Calculated properties

formula  space group  case  method  result  expt.
La3Co4Ni11  Cmmm  -  r2SCAN  bulk modulus B 139 GPa  -
CuHgO2  P41212  -  r2SCAN+U  V/N 14.1 Å^3/atom  -
Sr2MnCrAsO3  P4/nmm  -  r2SCAN  V/N 15.7 Å^3/atom  -
Fe3Nb2Ge  P63/mmc, hexagonal  -  r2SCAN+rVV10  G 96 GPa; Young's modulus 245 GPa  -
HfCrBaO6  P-1, triclinic  -  r2SCAN  formation enthalpy -2.91 eV atom⁻¹  -
wurtzite MgSe  -  -  r2SCAN  bulk modulus B 50 GPa  MgSe (Fm-3m): bulk modulus = 62.8 GPa (powder, energy-dispersive X-ray diffraction under pressure)
rutile-type SiO2  -  -  r2SCAN+rVV10  net spin moment 0.00 μB per atom  -
GaZnMn6Nb6Si4  P-62m, hexagonal  double counting: fixed, bands: r2scan, kelvin: 600  r2SCAN+DMFT at 600 K with a fixed double counting  DMFT magnetic-ion character of the band-edge states (lesser of the two edge values, 0 if there is no gap or a broad band defines it) 0.00 %  -